DFT results

Crystal & Space group & System & Theory & Remark & Result & experimental value \\
\hline
β-NiAl & - & - & PBE & - & length of lattice vector a 2.893 Å; theoretical density 5.873 g cm⁻³; mean nearest-neighbor separation 2.506 Å & a = 2.887 Å (298 K), density 5.86 g/cm³ \\
HfZrCrN$_{3}$ & P3m1 & [1-100] axis strained uniaxially by +0.75% & PET-OMat-S (machine-learned potential) & - & ΔE vs. the undeformed cell 0.675 meV per atom; uniaxial stress (tension positive) 2.632 GPa & - \\
Al$_{4}$Se$_{3}$S & P3m1 & - & PBE+D3(BJ) & doubtful & c-axis length 16.12 Å & - \\
HfSnSi$_{2}$O$_{8}$ & P2 & - & RPBE & doubtful & orientationally averaged effective hole mass (harmonic average) 2.546 m0 & - \\
γ-Si$_{3}$N$_{4}$ & - & - & LDA & - & V/N 8.2 Å3/atom & Si3N4 (P63/m): volume 10.39 Å³/atom (150 K, diffraction) \\
Na$_{2}$NiO$_{2}$ & Immm & [100] axis strained uniaxially by +2% & r2SCAN & - & calculated direct band gap 1.681 eV & - \\
Ga4Al3N4P3 & Cm & - & PBEsol & - & length of lattice vector a 11.35 Å; b lattice parameter 3.445 Å; c-axis length 10.31 Å; theoretical density 4.207 g cm⁻³; mean nearest-neighbor separation 2.016 Å; angle β between the conventional lattice vectors a and c 95.00 degrees & - \\
Li$_{2}$TaNbO$_{6}$ & P4/m & - & MACE-MPA-0 (machine-learned potential) & - & elastic stiffness c44 65.66 GPa; Voigt-Reuss-Hill Poisson ratio ν$_{VRH}$ 0.229; longitudinal wave speed c$_{L}$ in a polycrystal 6.970 km/s; v$_{t}$ (polycrystal) 4.130 km/s; Debye temperature Θ$_{D}$ from the average sound velocity 599.5 K & - \\
Ba$_{3}$In$_{2}$O$_{3}$Te$_{3}$ & Imm2 & - & PBEsol & - & V/N 28.3 Å3/atom & - \\
Li$_{2}$Zn$_{2}$GaSb & R3m & - & MACE-MPA-0 (machine-learned potential) & - & wavenumber of the lowest-lying optical phonon at the Brillouin zone centre (negative if imaginary) -35.76 1/cm & - \\
Cu$_{2}$AlGaO$_{4}$ & P-3m1 & - & PBEsol0 & - & calculated direct band gap 4.378 eV & - \\
Sc3Al2InN6 & C2/m & +3% biaxial strain in the (001) plane & PBE0 & - & calculated band gap E$_{g}$ 2.69 eV & - \\